At the HSE06 level, C incorporated on the P sublattice (CP) (site 1 of 2) in Al₂In₂NP₃ (Pmm2, orthorhombic) (substitution level 1/12) (remark: doubtful) shows a theoretical largest E_g near the Fermi energy of 0.584 eV, a total spin moment m_s of the cell of 0.500 μB and a largest local spin magnetic moment μ_spin of 0.052 μB. According to HSE06, Nb₂O₅ (niobium pentoxide) (C2/m, monoclinic) has a volume per atom of 17.6 A^3/atom. When Nb2O5 (C2/c) is measured, the volume is 11.91 Å³/atom (diffraction). According to PBEsol, Ru₆V₅Si (Cmmm, orthorhombic) has a formation energy of -0.37 eV per atom. According to PET-OMAD-S (machine-learned potential), Au2SnBi (Pmmn) has a volume per atom of 23.7 A^3/atom.